{"compound": "Cu3SbSe3", "space_group": "R-3", "method": "r²SCANh", "formation energy per atom [eV/atom]": -0.2, "measured": "Cu3SbSe3 (Pnma): formation enthalpy = -164 kJ/mol, or -0.243 eV per atom (at 298 K, by electromotive force measurements)"}
{"compound": "rhombohedral thallium iron fluoride (TlFeF6)", "space_group": "R-3", "method": "r²SCAN+U", "formation energy per atom [eV/atom]": -2.3}
{"compound": "rhombohedral cesium lead lanthanum sulfide (Cs2PbLa2S5)", "space_group": "R3m", "method": "r²SCAN+rVV10", "formation energy per atom [eV/atom]": -1.9}
{"compound": "tetragonal Br2 Cs2 O1 Rb2", "space_group": "I4/mmm", "method": "r²SCAN+rVV10", "formation energy per atom [eV/atom]": -1.7}
{"compound": "Th6MgAu3", "space_group": "P63mc", "system": "no spin", "method": "r2SCAN", "formation energy per atom [eV/atom]": -0.3}
{"compound": "La2GeI2", "space_group": "R-3m", "method": "rev-vdW-DF2", "formation energy per atom [eV/atom]": -1.3}
{"compound": "monoclinic calcium manganese vanadium oxide (Ca2MnVO6)", "space_group": "P2_1/c", "method": "r2SCAN", "formation energy per atom [eV/atom]": -2.8}
{"compound": "triclinic As1 Cl4 N3 S20", "space_group": "P1", "method": "r2SCAN", "formation energy per atom [eV/atom]": 0.0}
{"compound": "tetragonal sodium zinc arsenide (NaZnAs)", "space_group": "P4/nmm", "method": "r²SCAN+rVV10", "formation energy per atom [eV/atom]": -0.5}
{"compound": "HfNiSn", "space_group": "P63mc", "system": "no spin", "method": "r2SCAN", "formation energy per atom [eV/atom]": -0.6}
{"compound": "TlGeAsTe", "space_group": "Pmn21", "method": "r²SCAN+rVV10", "formation energy per atom [eV/atom]": -0.1}
{"compound": "triclinic manganese molybdenum oxide (Mn3Mo2O8)", "space_group": "P1", "method": "r2SCAN", "formation energy per atom [eV/atom]": -2.0}
{"compound": "orthorhombic Cs-Sr-Au compound Cs2SrAu4", "space_group": "Pbam", "method": "PBE", "formation energy per atom [eV/atom]": -0.4}
{"compound": "rhombohedral lithium rhodium silicide (Li3RhSi)", "space_group": "R-3m", "method": "r²SCAN+rVV10", "formation energy per atom [eV/atom]": -0.5}
{"compound": "orthorhombic potassium lanthanum niobium oxide (KLaNb2O7)", "space_group": "Amm2", "method": "r2SCAN", "formation energy per atom [eV/atom]": -3.1}
{"compound": "Ca3MgNi6B2", "space_group": "R-3m", "method": "r2SCAN", "formation energy per atom [eV/atom]": -0.3}
{"compound": "CaPb3", "space_group": "Pm-3m", "method": "PBE", "formation energy per atom [eV/atom]": -0.3}
{"compound": "hexagonal yttrium nickel germanide (Y2NiGe3)", "space_group": "P6/mmm", "method": "r2SCAN", "formation energy per atom [eV/atom]": -0.8}
{"compound": "orthorhombic O1 S1 Ta1", "space_group": "Pmmn", "method": "r²SCAN+rVV10", "formation energy per atom [eV/atom]": -1.8}
{"compound": "tetragonal Nb-Ru compound Nb2Ru", "space_group": "I4/mmm", "method": "r2SCAN", "formation energy per atom [eV/atom]": -0.2}
{"compound": "tetragonal Ni-Cu-Zn compound NiCu2Zn", "space_group": "P4/mmm", "method": "r2SCAN", "formation energy per atom [eV/atom]": -0.1}
{"compound": "trigonal ordered Ni2Al2Sn0.5Si0.5", "space_group": "P3m1", "method": "PBE", "formation energy per atom [eV/atom]": -0.5}
{"compound": "orthorhombic Ti-Ni-Pd compound Ti4Ni3Pd", "space_group": "Amm2", "method": "r2SCAN", "formation energy per atom [eV/atom]": -0.4}
{"compound": "tetragonal yttrium oxide bromide (YOBr)", "space_group": "P4/nmm", "method": "r2SCAN", "formation energy per atom [eV/atom]": -3.2}